Task: estimate the PET-OMat-S (machine-learned potential) result for CMg<sub>6</sub>NZn<sub>2</sub> in P4/mmm.
Answer: single-crystal elastic constant C44 44.69 GPa

Q: What does PET-OMAD-S+D3(BJ) (machine-learned potential) give for GaAlSb2 in R3m?
A: The single-crystal elastic constant C44 is 24.56 GPa, the Poisson's ratio from the Hill-averaged bulk and shear moduli is 0.282, the empirically estimated Vickers hardness is 4.210 GPa, the v<sub>L</sub> (polycrystal) is 4.256 km s⁻¹, the polycrystalline shear wave velocity is 2.345 km s⁻¹ and the Debye temperature from elastic constants is 256.7 K.
Experiment gives Al0.5Ga0.5Sb (alloy, F-43m) a Knoop hardness of 3.29 GPa (polycrystal).

Task: estimate the PET-OMat-S (machine-learned potential) result for BNbRu in P-62m.
Answer: single-crystal elastic constant C44 162.5 GPa, Poisson's ratio from the Hill-averaged bulk and shear moduli 0.308, v<sub>L</sub> (polycrystal) 6.737 km s⁻¹, polycrystalline shear wave velocity 3.548 km s⁻¹ and Debye temperature from elastic constants 509.7 K
As measured, BNbRu (Pmma) has a Debye temperature of 468 K (from the low-temperature heat capacity).

Q: What does PET-OMat-S+D3(BJ) (machine-learned potential) give for Hf<sub>3</sub>N<sub>8</sub>Si<sub>3</sub> in P-6?
A: The single-crystal elastic constant C44 is 37.93 GPa, the Poisson's ratio from the Hill-averaged bulk and shear moduli is 0.372, the v<sub>L</sub> (polycrystal) is 5.502 km s⁻¹, the polycrystalline shear wave velocity is 2.486 km s⁻¹ and the Debye temperature from elastic constants is 351.4 K.

Task: estimate the SevenNet-0 (machine-learned potential) result for C<sub>2</sub>HfTi in R3m.
Answer: single-crystal elastic constant C44 32.66 GPa, Poisson's ratio from the Hill-averaged bulk and shear moduli 0.411, v<sub>L</sub> (polycrystal) 5.423 km s⁻¹, polycrystalline shear wave velocity 2.104 km s⁻¹ and Debye temperature from elastic constants 290.2 K

Q: What does DFT (PBE) give for CdSe in P3<sub>2</sub>21?
A: The single-crystal elastic constant C44 is 19.03 GPa.

Task: estimate the MACE-MPA-0 (machine-learned potential) result for GaB2PAs2 in P3m1.
Answer: single-crystal elastic constant C44 42.20 GPa, Poisson's ratio from the Hill-averaged bulk and shear moduli 0.284, empirically estimated Vickers hardness 7.561 GPa, v<sub>L</sub> (polycrystal) 5.912 km s⁻¹, polycrystalline shear wave velocity 3.249 km s⁻¹ and Debye temperature from elastic constants 429.0 K

Q: What does MACE-MPA-0 (machine-learned potential) give for Bi2O2Te in I4/mmm?
A: The single-crystal elastic constant C44 is 24.75 GPa.

Task: estimate the MACE-MPA-0 (machine-learned potential) result for GeMg<sub>2</sub>O<sub>6</sub>Sn in R3.
Answer: single-crystal elastic constant C44 97.09 GPa, Poisson's ratio from the Hill-averaged bulk and shear moduli 0.265, v<sub>L</sub> (polycrystal) 7.615 km s⁻¹, polycrystalline shear wave velocity 4.305 km s⁻¹ and Debye temperature from elastic constants 647.1 K

Task: estimate the SevenNet-0 (machine-learned potential) result for Ta2Nb2TiMoN6 in P-6.
Answer: single-crystal elastic constant C44 91.52 GPa, Poisson's ratio from the Hill-averaged bulk and shear moduli 0.398, v<sub>L</sub> (polycrystal) 5.946 km s⁻¹, polycrystalline shear wave velocity 2.449 km s⁻¹ and Debye temperature from elastic constants 365.9 K

Task: estimate the SevenNet-0 (machine-learned potential) result for PbMgSe2 in R-3m.
Answer: single-crystal elastic constant C44 32.29 GPa, Poisson's ratio from the Hill-averaged bulk and shear moduli 0.307, v<sub>L</sub> (polycrystal) 3.888 km s⁻¹, polycrystalline shear wave velocity 2.050 km s⁻¹ and Debye temperature from elastic constants 232.3 K

Task: estimate the PET-OMAD-S (machine-learned potential) result for ReMoO6 in P6/mmm.
Answer: single-crystal elastic constant C44 55.64 GPa, Poisson's ratio from the Hill-averaged bulk and shear moduli 0.245, v<sub>L</sub> (polycrystal) 7.767 km s⁻¹, polycrystalline shear wave velocity 4.511 km s⁻¹ and Debye temperature from elastic constants 608.5 K

Q: What does PET-MAD-S 1.6 (machine-learned potential) give for Sr2TlAsI2 in P-6m2?
A: The single-crystal elastic constant C44 is 14.33 GPa.

Q: What does Stillinger-Weber (force field) give for CdHgSe<sub>3</sub>Zn in P3m1?
A: The single-crystal elastic constant C44 is 21.21 GPa, the Poisson's ratio from the Hill-averaged bulk and shear moduli is 0.306, the v<sub>L</sub> (polycrystal) is 3.738 km s⁻¹, the polycrystalline shear wave velocity is 1.975 km s⁻¹ and the Debye temperature from elastic constants is 221.8 K.

Task: estimate the PET-MAD-S 1.6 (machine-learned potential) result for MoO<sub>6</sub>W in P4/mmm.
Answer: single-crystal elastic constant C44 63.24 GPa, Poisson's ratio from the Hill-averaged bulk and shear moduli 0.275, v<sub>L</sub> (polycrystal) 8.091 km s⁻¹, polycrystalline shear wave velocity 4.509 km s⁻¹ and Debye temperature from elastic constants 625.5 K

Task: estimate the PET-MAD-S 1.6 (machine-learned potential) result for Au4NBr in I-4m2.
Answer: single-crystal elastic constant C44 4.13 GPa and Poisson's ratio from the Hill-averaged bulk and shear moduli 0.456

Q: What does EAM (force field) give for AgFe<sub>6</sub>Ni in P-6m2?
A: The single-crystal elastic constant C44 is 30.56 GPa, the Poisson's ratio from the Hill-averaged bulk and shear moduli is 0.353, the v<sub>L</sub> (polycrystal) is 4.430 km s⁻¹, the polycrystalline shear wave velocity is 2.112 km s⁻¹ and the Debye temperature from elastic constants is 303.1 K.

Task: estimate the EAM (force field) result for dhcp Pd.
Answer: single-crystal elastic constant C44 38.54 GPa

Q: What does PET-MAD-S 1.6 (machine-learned potential) give for AuCuHf<sub>2</sub>Si<sub>4</sub> in P-4m2?
A: The single-crystal elastic constant C44 is 90.83 GPa.

Task: estimate the PET-OMat-S (machine-learned potential) result for Pb5S2Se2Te in R-3m.
Answer: single-crystal elastic constant C44 36.77 GPa

Task: estimate the SevenNet-0 (machine-learned potential) result for NSeZr<sub>2</sub> in P4/mmm.
Answer: single-crystal elastic constant C44 28.84 GPa, Poisson's ratio from the Hill-averaged bulk and shear moduli 0.380, v<sub>L</sub> (polycrystal) 6.035 km s⁻¹, polycrystalline shear wave velocity 2.651 km s⁻¹ and Debye temperature from elastic constants 351.3 K

Q: What does MACE-MPA-0 (machine-learned potential) give for In<sub>2</sub>O<sub>6</sub>SiZn in P-6m2?
A: The single-crystal elastic constant C44 is 46.16 GPa.

Task: estimate the MACE-MPA-0 (machine-learned potential) result for As<sub>3</sub>C<sub>2</sub>Zr<sub>5</sub> in R-3m.
Answer: single-crystal elastic constant C44 114.9 GPa, Poisson's ratio from the Hill-averaged bulk and shear moduli 0.261, v<sub>L</sub> (polycrystal) 6.234 km s⁻¹, polycrystalline shear wave velocity 3.545 km s⁻¹ and Debye temperature from elastic constants 454.8 K

Q: What does MACE-MPA-0 (machine-learned potential) give for AsNb in I4<sub>1</sub>md?
A: The single-crystal elastic constant C44 is 93.50 GPa, the Poisson's ratio from the Hill-averaged bulk and shear moduli is 0.270, the v<sub>L</sub> (polycrystal) is 6.179 km s⁻¹, the polycrystalline shear wave velocity is 3.470 km s⁻¹ and the Debye temperature from elastic constants is 443.2 K.
In the lab, it shows a Debye temperature of 450 K (Weyl semimetal phase, single crystal, calorimetric, thermal relaxation calorimetry).

Task: estimate the PET-MAD-S 1.6 (machine-learned potential) result for BaH<sub>4</sub>Sr in P4/mmm.
Answer: single-crystal elastic constant C44 31.30 GPa, Poisson's ratio from the Hill-averaged bulk and shear moduli 0.148, v<sub>L</sub> (polycrystal) 4.490 km s⁻¹, polycrystalline shear wave velocity 2.887 km s⁻¹ and Debye temperature from elastic constants 356.2 K

Task: estimate the PET-OMat-S (machine-learned potential) result for LiMgSb in P4/nmm.
Answer: single-crystal elastic constant C44 12.18 GPa

Q: What does GFN1-xTB (tight binding) give for Al<sub>3</sub>As<sub>3</sub>In<sub>2</sub>P<sub>2</sub> in R3m?
A: The single-crystal elastic constant C44 is 4.48 GPa, the Poisson's ratio from the Hill-averaged bulk and shear moduli is 0.405 and the empirically estimated Vickers hardness is 1.964 GPa.

Task: estimate the SevenNet-l3i5 (machine-learned potential) result for Al<sub>2</sub>GaInP<sub>4</sub> in P3m1.
Answer: single-crystal elastic constant C44 29.52 GPa

Task: estimate the PBEsol+D3 result for t-Te (remark: doubtful).
Answer: single-crystal elastic constant C44 49.24 GPa, Poisson's ratio from the Hill-averaged bulk and shear moduli 0.230, v<sub>L</sub> (polycrystal) 3.338 km s⁻¹, polycrystalline shear wave velocity 1.976 km s⁻¹ and Debye temperature from elastic constants 205.3 K
Experimentally, Te (P3121) has a C44 of 30.9 GPa (at room temperature, on a single crystal), a Poisson's ratio of 0.33 (hexagonal), a longitudinal speed of sound of 2610 m/s, a transverse speed of sound of 1.41 km/s (polycrystal, 98% dense, ultrasonic pulse-echo) and a Debye temperature of 152 K (calorimetric, handbook value).

Task: estimate the Stillinger-Weber (force field) result for Zn4SSeTe2 in No. 156.
Answer: single-crystal elastic constant C44 27.31 GPa, Poisson's ratio from the Hill-averaged bulk and shear moduli 0.324, v<sub>L</sub> (polycrystal) 5.013 km s⁻¹, polycrystalline shear wave velocity 2.555 km s⁻¹ and Debye temperature from elastic constants 291.8 K

Task: estimate the PET-MAD-S 1.6+D3(BJ) (machine-learned potential) result for BaF<sub>6</sub>Rb<sub>2</sub>Zn in P4/mmm.
Answer: single-crystal elastic constant C44 6.09 GPa

Q: What does PET-MAD-S 1.6 (machine-learned potential) give for HfMoN<sub>2</sub> in P-3m1?
A: The single-crystal elastic constant C44 is 202.6 GPa, the Poisson's ratio from the Hill-averaged bulk and shear moduli is 0.262, the v<sub>L</sub> (polycrystal) is 6.405 km s⁻¹, the polycrystalline shear wave velocity is 3.640 km s⁻¹ and the Debye temperature from elastic constants is 540.5 K.